Calculated properties

Within PET-OMat-S (machine-learned potential), cubic Sr2FeCrSe6 [Fm-3m, no. 225] is found to have a bulk modulus of 45 GPa.
Within PET-OMat-S (machine-learned potential), tetragonal Mn3Co4Pt [P-4m2, no. 115] is found to have a formation energy of 0.0 eV per atom.
Within HSE06, Ba2FePtO6 [Fm-3m] (+1.6% biaxial strain in the (110) plane) is found to have a computed band gap of 0.0 eV.
Within r2SCAN, tetragonal CaCu4Sb2 [P42/mnm, no. 136] is found to have a density of states within about 0.4 eV of the Fermi level of 0.249 states/eV per atom.
Within HSEsol, rocksalt vanadium mononitride [Fm-3m, no. 225] is found to have a density of states within about 0.2 eV of the Fermi level of 0.614 states/eV per atom and a mean Fermi velocity of 6.186 10⁵ m/s.
Au2LiSb [P4/mmm] was studied in r2SCAN, where its formation energy equals -0.2 eV per atom.
monoclinic sodium cyanamide [C2/m, no. 12] was studied in SCAN0, where its computed smallest direct gap equals 5.339 eV.
rhombohedral mercury(II) cyanamide [R-3m, no. 166] was studied in vdW-DF3-opt1, where its computed band gap equals 0.6 eV.
Within LAK, tetragonal Mg2Sc2Co [I4/mmm, no. 139] (under 8 GPa) (remark: doubtful) is found to have a density of states within about 0.2 eV of the Fermi level of 0.292 states/eV per atom.
Within PET-OMat-S (machine-learned potential), trigonal W3Co4Ag [P3m1, no. 156] is found to have a volume of 14 Å³ per atom.
Within HSE06, cubic CePt4In [F-43m, no. 216] (ε_biax = -2% in the (001) plane) (remark: doubtful: the average over energy may be far from the value at the Fermi level itself, and can even change the other way) is found to have a density of states within about 0.2 eV of the Fermi level of 0.539 states/eV per atom.
Within HSE06@PBE, orthorhombic AgBiF4 [Pmn21, no. 31] is found to have a computed band gap of 4.0 eV.
hexagonal La4InGaN2 [P-6m2, no. 187] was studied in r2SCAN, where its density of states within about 0.2 eV of the Fermi level equals 0.937 states/eV per atom, its shear modulus (Hill average) equals 11.87 GPa, its Young's modulus (Hill average) equals 33.52 GPa, its elastic constant C11 equals 71.53 GPa, its elastic constant C12 equals 60.43 GPa and its elastic constant C13 equals 52.55 GPa.
Within AM05, rhombohedral Pb4CdS3Se2 [R3m, no. 160] is found to have a hole mass (harmonic mean over directions) of 0.238 m_e.
cubic MoMnFeZn [F-43m, no. 216] (ε_biax = -1.5% in the (001) plane) was studied in PBEsol+DMFT, where its largest lasting moment of a d shell in the paramagnet equals 0.913 μB, its largest instantaneous moment of a d shell equals 2.136 μB and its mass enhancement of the quasiparticles equals 1.751.
Sr3As2 [R-3c] was studied in PBEsol, where its density equals 3.784 g/cm³, its mean distance to the nearest neighbour equals 3.053 Å, its lattice constant a equals 7.825 Å, its lattice constant c equals 20.49 Å and its shortest distance from Sr to another atom equals 3.053 Å.
Within optB86b-vdW, tetragonal SrPd2Sn2 [P4/nmm, no. 129] (remark: doubtful: it includes the strain energy of another functional's geometry) is found to have a formation energy of -0.7 eV per atom.
Rh3Ni3Ru2Al8 [P4/mmm] (+1% biaxial strain in the (001) plane) was studied in SevenNet-0 (machine-learned potential), where its volume equals 13 Å³ per atom.
tetragonal diplatinum silicide [I4/mmm, no. 139] (-2% strain applied along the [110] axis) was studied in HSE06, where its density of states within about 0.2 eV of the Fermi level equals 0.196 states/eV per atom, its mean Fermi velocity equals 13.17 10⁵ m/s, its energy relative to the unstrained cell equals 9.127 meV/atom and its uniaxial stress, positive in tension equals -9.121 GPa.
Within r2SCAN+D3(BJ), C10H6O6 [C2/c] (at 1.5 GPa) is found to have a volume of 9 Å³ per atom. In experiments on C10H6O6 (C2/c) at ambient pressure, the volume is 10.47 Å³/atom (296 K, diffraction).
Within PBEsol+U+SOC, orthorhombic UH2O4 [Cmce, no. 64] is found to have a hole mass (harmonic mean over directions) of 1.301 m_e.
rhombohedral Au2TeBr6 [R-3, no. 148] was studied in r2SCAN+D3(BJ), where its formation energy equals -0.4 eV per atom.
rhombohedral TlLi2BiCl6 [R-3, no. 148] was studied in SCAN0, where its computed band gap equals 5.2 eV.
tetragonal MgAg6Al [P4/mmm, no. 123] was studied in GAM, where its density of states within about 0.2 eV of the Fermi level equals 0.278 states/eV per atom.